revPBE+D3 gives L21 Pd2HfAl an atomic volume of 16 A^3/atom.
HSE06 hybrid DFT predicts that tetragonal La10OSe14 [I4_1/acd] has a formation enthalpy of -2.4 eV atom⁻¹.
OFR2 gives hexagonal WC [P-6m2] a unit-cell edge length a of 2.909 Å and a c of 2.838 Å. When it is measured, a = 2.9, c = 2.8 Å (hexagonal).
r2SCAN+rVV10 predicts that cubic ScPd [Pm-3m] has a formation enthalpy of -0.9 eV atom⁻¹. In experiments on it, the formation enthalpy is -179 kJ/mol.
rev-vdW-DF2 predicts that L21 Co2TiSi has a formation enthalpy of -0.7 eV atom⁻¹. In the lab, it shows a formation enthalpy of -245.6 kJ/mol (powder, 298 K, high-temperature direct synthesis calorimetry).
r2SCAN+D3 gives delafossite CuFeO2 [R-3m] (remark: the highest polar mode's) a TO phonon frequency at Γ of 624 cm⁻¹.
B3LYP predicts that orthorhombic Re2P [Pnma] has a single-crystal elastic constant C33 of 462 GPa, a single-crystal elastic constant C44 of 199 GPa and a single-crystal elastic constant C66 of 179 GPa.
B3LYP gives pyrite-type PtSb2 an isotropic shear modulus of 61.5 GPa, a Young's modulus (isotropic average) of 152 GPa, an isotropic Poisson's ratio of 0.238, a single-crystal elastic constant C11 of 212 GPa, a single-crystal elastic constant C12 of 39.0 GPa and a single-crystal elastic constant C13 of 39.0 GPa. Measurements on PtSb2 (Pa-3) find a C11 of 260 GPa (pyrite, single crystal, 298 K, ultrasonic pulse-echo) and a C12 of 68 GPa (pyrite, single crystal, 298 K, ultrasonic pulse-echo).
vdW-DF2 predicts that wurtzite ZnS [P63mc] has a unit-cell edge length a of 3.935 Å and a c of 6.469 Å. Measurements on it find a = 3.823, c = 6.256 Å (wurtzite).
PET-OMATPES (a learned potential that was trained on r2SCAN), at its own relaxed structure and not DFT's gives sphalerite-type CuF an atomic volume of 14 A^3/atom.
optB88-vdW predicts that 1T-TiTe2 has an atomic volume of 27 A^3/atom. Experiment gives TiTe2 (P-3m1) a volume of 26.76 Å³/atom (diffraction).
rVV10 predicts that tetragonal NdAlGe [I4_1md] has a unit-cell edge length a of 4.304 Å and a c of 14.794 Å. As measured, it has a = 4.226, c = 14.604 Å (tetragonal LaPtSi type, 20 K, neutron powder diffraction).